First-principles data

crystal; space group; functional; remark; B/G; P-wave velocity VP [km s⁻¹]; transverse sound velocity [km s⁻¹]; average speed of sound [km s⁻¹]; Debye temp. [K]; minimum lattice contribution to the thermal conductivity [W/(m·K)]; lab value
Hf4AlGeC2; P-6m2, #187; DFT (r2SCAN); metallic, and in good metals electrons carry most of the heat; 1.39; 5.29; 3.21; 3.55; 417; 1.0; -
ordered Mg0.5Zn0.5Al2; Cmc21, #36; DFT (r2SCAN); metallic, and in good metals electrons carry most of the heat; 2.59; 5.96; 3.01; 3.37; 394; 1.0; -
EuGe; Cmcm; DFT (r2SCAN); metallic, and in good metals electrons carry most of the heat; 1.46; 3.69; 2.21; 2.44; 245; 0.51; -
La2RuIr3Sb4; P-4m2, #115; DFT (r2SCAN); metallic, and in good metals electrons carry most of the heat; 2.78; 4.36; 2.15; 2.41; 257; 0.62; -
V3Rh2Pt; Imma, #74; DFT (r2SCAN); metallic, and in good metals electrons carry most of the heat; 1.98; 5.83; 3.21; 3.57; 444; 1.2; -
Ti4RhIr; C2/m, #12; DFT (r2SCAN); metallic, and in good metals electrons carry most of the heat; 1.86; 5.97; 3.34; 3.72; 447; 1.1; -
TaV; P63/mmc; DFT (r2SCAN); metallic, and in good metals electrons carry most of the heat; 3.18; 4.94; 2.32; 2.61; 310; 0.85; Ta0.5V0.5 (alloy, Im-3m): Debye temperature = 273 K (calorimetric, low-temperature specific heat)
AgScS2; C2/m, #12; DFT (r2SCAN); -; 3.37; 4.50; 2.08; 2.34; 252; 0.63; -
Y2Se; P-3m1, #164; r²SCAN+rVV10; metallic, and in good metals electrons carry most of the heat; 1.62; 4.71; 2.74; 3.04; 299; 0.62; -
Ni2PdCu; P4/mmm, #123; DFT (r2SCAN); metallic, and in good metals electrons carry most of the heat; 2.52; 5.37; 2.74; 3.07; 399; 1.2; -
Ag2InGaS4; I-4; DFT (r2SCAN); -; 3.66; 4.26; 1.91; 2.15; 225; 0.55; -
YScAgAu; F-43m, #216; DFT (r2SCAN); metallic, and in good metals electrons carry most of the heat; 3.64; 3.84; 1.72; 1.94; 208; 0.52; -
CaCuScS3; P21/m; DFT (r2SCAN); -; 1.82; 5.84; 3.29; 3.66; 405; 0.95; -
Rb2TaBr6; Fm-3m, #225; r²SCAN+rVV10; -; 3.13; 2.29; 1.09; 1.22; 115; 0.25; -
NpO2F2; R-3m, #166; r²SCAN+rVV10; -; 2.23; 3.22; 1.70; 1.90; 229; 0.60; -
Ag3Zn3Ga2; C2/m, #12; DFT (r2SCAN); metallic, and in good metals electrons carry most of the heat; 4.11; 3.59; 1.54; 1.74; 205; 0.58; -
BaIn2Te2Se2; Cccm, #66; r²SCAN+rVV10; -; 1.73; 3.01; 1.72; 1.91; 175; 0.34; -
PuCu2Si2; I4/mmm; DFT (r2SCAN); metallic, and in good metals electrons carry most of the heat; 1.46; 5.06; 3.03; 3.35; 397; 0.98; -
Sr2YGaTe5; Cmc21, #36; r²SCAN+rVV10; -; 1.81; 3.37; 1.90; 2.11; 196; 0.39; -
Sc6InBi; P4/mmm, #123; DFT (r2SCAN); metallic, and in good metals electrons carry most of the heat; 1.68; 4.70; 2.71; 3.01; 312; 0.68; -
WC-type ZrS; P-6m2, #187; DFT (r2SCAN); metallic, and in good metals electrons carry most of the heat; 1.59; 6.88; 4.02; 4.46; 507; 1.2; -
FeRuIr6; P4/mmm, #123; DFT (r2SCAN); metallic, and in good metals electrons carry most of the heat; 1.61; 5.60; 3.27; 3.62; 448; 1.2; -
CaLa2Mn3O9; P-3c1, #165; r²SCAN+U; metallic, and in good metals electrons carry most of the heat; 2.44; 6.82; 3.51; 3.93; 518; 1.5; -
HfZrTiNi2Pd2As4; Pm, #6; DFT (r2SCAN); metallic, and in good metals electrons carry most of the heat; 2.17; 5.14; 2.74; 3.06; 358; 0.91; -